First-principles data

compound & space group & system & theory & remark & result & lab value \\
\hline
valentinite (Sb$_2$O$_3$) & - & - & r2SCANh & - & average volume per atom 17.1 Å³/atom & volume 16.50 Å³/atom (diffraction) \\
Ca$_3$(BO$_3$)$_2$ & R$\bar{3}$c & temperature: 300 & HSE06 & - & HSE06 BTE lattice thermal conductivity κ$_L$ in the best-conducting direction at 300 K 1.74 W m⁻¹ K⁻¹; average lattice thermal conductivity without isotope scattering at 300 K from the Boltzmann transport equation using HSE06 1.81 W m⁻¹ K⁻¹; relative weight of the four-phonon channel in the scattering of phonons that carry heat, from HSE06-based Boltzmann transport at 300 K 25.0 %; phonon mean free path at 50% cumulative lattice thermal conductivity at 300 K (BTE, HSE06) 1.1 nm; BTE-calculated a-axis lattice thermal conductivity κ$_L$ at T = 300 K at the HSE06 level 1.74 W m⁻¹ K⁻¹; lattice contribution to the thermal conductivity along b at 300 K (Boltzmann transport, HSE06 hybrid functional) 1.74 W m⁻¹ K⁻¹ & - \\
Mg$_2$ZnS$_3$ & Cc & temperature: 300, mass of: Zn, mass: 24.3 & Boltzmann equation in r2SCAN+rVV10, with Zn's mass set to 24.3 & - & orientation-averaged phonon thermal conductivity at 300 K from the Boltzmann transport equation using r²SCAN and a modified mass for one element 27.66 W m⁻¹ K⁻¹; largest principal value of the r2SCAN BTE lattice thermal conductivity tensor at 300 K with the mass of one element artificially altered 29.26 W m⁻¹ K⁻¹; lattice thermal conductivity along the least conductive direction at 300 K (BTE, r2SCAN, one element's atomic mass modified) 26.20 W m⁻¹ K⁻¹; lattice thermal conductivity anisotropy κ$_{max}$/κ$_{min}$ at 300 K with one element's mass changed (BTE, r2SCAN) 1.12; mean phonon thermal conductivity of the isotopically pure crystal at 300 K from the Boltzmann transport equation in r2SCAN, with the mass of one element altered 28.78 W m⁻¹ K⁻¹; r²SCAN BTE mode-averaged phonon linewidth normalized by frequency at 300 K with mass substitution on one element 0.69 % & - \\
LuScO$_2$ & R$\bar{3}$m & - & r2SCAN & - & shear modulus of elasticity 60 GPa; modulus of elasticity 157 GPa & - \\
MoCr$_4$ & I4/m & - & r2SCAN, for the best-conducting or the mean polarisation & above a zero of ε1 at 0.64 eV that is too damped to count & energy ħω_pl of the lowest plasma resonance (highest-conductivity or mean polarisation) 10.42 eV & - \\
alpha-MoSi2 & I4/mmm & - & r2SCAN+rVV10 & - & ρ 6.33 g/cc; decomposition energy ΔE$_d$ (compound minus competing phases) -158 meV per atom; cohesive energy (E$_{coh}$) 5.71 eV atom⁻¹; density of states at the Fermi energy 0.07 per eV per atom & density 6.2 g/cm³ (ceramic, true density) \\
Zr$_8$O$_3$N & P2/m & (22$\bar{1}$) slab & r2SCAN & - & γ$_{surf}$ 1.98 J/m2 & - \\
Cu$_2$ZnGeTe$_2$S$_2$ & Pmn2$_1$ & - & HSE06 & - & calculated smallest direct gap 1.56 eV & - \\
Cu$_2$BeSiTe$_4$ & I$\bar{4}$2m & - & AMSET without the carriers' screening of phonons (r2SCAN's bands fitted to HSE06's, with spin-orbit coupling) & - & S (AMSET, n$_e$ = 10¹⁹ cm⁻³, T = 600 K) -286 μV/K; intrinsic electron–polar-phonon scattering rate at 600 K 18.9 per ps; relative contribution of polar optical phonons to electron scattering in the pure crystal at 600 K 80 %; AMSET n-type conductivity at 600 K for n = 10¹⁹ cm⁻³ 204 S/cm & - \\
GdScGe & I4/mmm & - & Meep, on r2SCAN & - & extinction ratio of the wire-grid polariser at a wavelength of 248 nm 30.6 dB; WGP transmittance at 248 nm 45 % & - \\
Sc6BeTe2 & P-62m & - & the bands' velocities (r2SCAN, with PBEsol's spin-orbit correction) & - & ħω_p (r2SCAN, incl. any SOC correction) 2.33 eV & - \\
rock salt LaSe & - & - & PBEsol & - & E$_{form}$ -2.03 eV atom⁻¹ & formation enthalpy -405 kJ/mol (cubic, 298 K) \\